Calculated properties

r2SCAN gives LiPd (space group P6̄m2) a mean atomic volume of 13.7 Å3/atom. When it is measured, the volume is 13.85 Å³/atom (diffraction). PBEsol predicts that BGaP₃Sb (space group P3m1) has a minimum optical phonon frequency ω_min at the Γ point (imaginary modes negative) of 40.75 cm⁻¹. PBEsol gives AlCo₂Nb (space group P4/mmm) (on the lattice of NbRu2Al) a density of states within about 0.2 eV of the Fermi energy of 0.636 states/eV per atom, a mean Fermi velocity ⟨v_F⟩ of 2.616 10⁵ m/s, a spin polarization near the Fermi level of 62.12 % and a highest spin moment of any atom of 1.021 μ_B. As measured, unstrained AlCo2Nb (Fm-3m) has an ordered moment of 0.67 μB (for Co). PBE gives Al₂Ru₃Ti (space group P3̄m1) a density of states within about 0.2 eV of the Fermi energy of 0.595 states/eV per atom. SevenNet-0+D3(BJ) (machine-learned potential) predicts that cubic BN (-4.5% biaxial strain in the (001) plane) has a mean atomic volume of 5.5 Å3/atom. Measurements on unstrained BN (F-43m) find a volume of 5.91 Å³/atom (diffraction). AM05 gives GeMg₄Pb (space group P4/mmm) a calculated band gap E_g of 0.00 eV. HSE06@PBE predicts that vacancy-ordered double perovskite Rb2PtCl6 (space group Fm-3m) has a calculated lowest direct band-gap energy E_dir of 3.227 eV. PBE+D3(BJ) predicts that InAlP2 (space group P-4m2) has an average electron effective mass of 0.31 mₑ. PBEsol predicts that BaTe₃ (space group P4̄2₁m) (remark: without LO-TO splitting) has a highest optical phonon frequency at Γ of 145 cm⁻¹. r2SCAN+D3(BJ) predicts that cubic BaO₃Sn (space group Pm3̄m) has a mean atomic volume of 14.0 Å3/atom. Experiment gives BaO3Sn (Pm-3m) a volume of 13.87 Å³/atom (diffraction). PBEsol on HSE06 bands with spin–orbit coupling predicts that Sc2InN3 (space group I4/mmm) (-2.4% uniaxial strain along [001]) has a spherically averaged electron mobility μ_n (300 K) of 289.5 cm²/(V s), a μ_e along the stress axis at 300 K of 0.767 cm²/(V s), a mean electron mobility transverse to the applied stress at 300 K of 433.8 cm²/(V s) and a hole mobility along the stress direction at 300 K of 15.99 cm²/(V s). r2SCAN predicts that In (space group I4/mmm) has a mean atomic volume of 26.3 Å3/atom. Experimentally, it has a volume of 26.02 Å³/atom (diffraction). PET-OMat-S (machine-learned potential) gives HgSSe₂Zn₂ (space group I4̄m2) a K_0 of 54 GPa. PBEsol predicts that L1₁-ordered CuPt (remark: without LO-TO splitting) has a highest optical phonon frequency at Γ of 244 cm⁻¹. LDA predicts that antifluorite Na₂Se has a mean atomic volume of 24.5 Å3/atom. In the lab, it shows a volume of 26.31 Å³/atom (diffraction). PBEsol gives InTe (space group Fm-3m) (at 1.5 GPa) a K_0 of 56 GPa. When InTe (6-coordinate, Fm-3m) at ambient pressure is measured, the bulk modulus is 69.7 GPa. PBEsol predicts that wurtzite SZn (-2% biaxial strain in the (0001) plane) has a longitudinal wave velocity of the polycrystalline aggregate of 5.549 km s⁻¹, an isotropic aggregate V_S of 2.798 km s⁻¹ and a Θ_D (elastic) of 352.1 K. Measurements on unstrained SZn (phase not stated) find a longitudinal speed of sound of 5.47 km/s. Measurements on unstrained SZn (sphalerite, F-43m) find a transverse speed of sound of 2.56 km/s. Measurements on unstrained SZn (zincblende, F-43m) find a Debye temperature of 339 K (calorimetric, low-temperature limit). bond-order (force field) gives ZnTe (space group F-43m) (-0.5% biaxial strain in the (111) plane) an E_strain of 0.428 meV atom⁻¹ and an average in-plane normal stress (+ tensile, − compressive) of -0.506 GPa. HSE06@PBE predicts that PbCl2 (space group Fm-3m) has a calculated lowest direct band-gap energy E_dir of 5.191 eV. As measured, PbCl2 (orthorhombic, Pnma) has a band gap of 4.88 eV (298 K). Stillinger-Weber (force field) predicts that zinc-blende SeZn (space group F4̄3m) (at 2 GPa) has a mean atomic volume of 22.1 Å3/atom. Experimentally, SeZn (F-43m) at ambient pressure has a volume of 22.76 Å³/atom (diffraction). PW91 predicts that Al₃AsSb₂ (space group I4̄m2) has a calculated lowest direct band-gap energy E_dir of 0.933 eV. GFN1-xTB (tight binding) predicts that CuAu-ordered AlAs₂Ga (-2.4% uniaxial strain along [001]) has an E_strain of 2.032 meV atom⁻¹ and a stress along the uniaxial loading direction (positive for tension) of -1.139 GPa. PBEsol gives As₂CaPd₂ (space group I4/mmm) a C33 of 157.6 GPa, a C44 of 34.57 GPa, a ν (Hill average) of 0.362, a longitudinal wave velocity of the polycrystalline aggregate of 4.434 km s⁻¹, an isotropic aggregate V_S of 2.063 km s⁻¹ and a Θ_D (elastic) of 261.1 K. In experiments on it, the Debye temperature is 276 K (ThCr2Si2-type, collapsed tetragonal, single crystal, calorimetric, low-temperature heat capacity). PBEsol predicts that cubic Laves phase LaPt₂ has a density of states within about 0.2 eV of the Fermi energy of 0.376 states/eV per atom, a Hill shear modulus of 72.29 GPa, an E_VRH of 189.2 GPa, a C11 of 239.0 GPa, a C12 of 127.8 GPa and a C44 of 86.18 GPa. LDA predicts that rutile O₂Sn has an average electron effective mass of 0.18 mₑ. When O2Sn (P42/mnm) is measured, the electron mass is 0.3 m_e (density-of-states). PET-MAD-S 1.6 (machine-learned potential) predicts that MgSe₂Zn (space group R3̄m) has a K_0 of 71 GPa. AM05 gives La₃Li (space group Pm3̄m) a mean atomic volume of 32.2 Å3/atom. vdW-DF-cx predicts that GaN₂Sc (space group R3̄m) (remark: doubtful: it includes the strain energy of another functional's geometry) has a formation enthalpy of -1.34 eV atom⁻¹. PBEsol gives ThCr2Si2-type Co₂ScSi₂ (remark: without LO-TO splitting) a highest optical phonon frequency at Γ of 492 cm⁻¹. r2SCAN gives Mo (space group Im-3m) (at 5 GPa) a room-temperature resistivity of 5.0 μΩ-cm. When Mo (Im-3m) at ambient pressure is measured, the resistivity is 5.2 μΩ cm (293 K). PBEsol predicts that C15 Al₂Sc (space group Fd3̄m) has a mean atomic volume of 17.8 Å3/atom. PBE0 gives ZrSiC2 (space group P3m1) (-4.5% biaxial strain in the (0001) plane) (remark: doubtful: the step to a band edge, which was taken from another method's bands, may not hold here) a calculated lowest direct band-gap energy E_dir of 1.252 eV.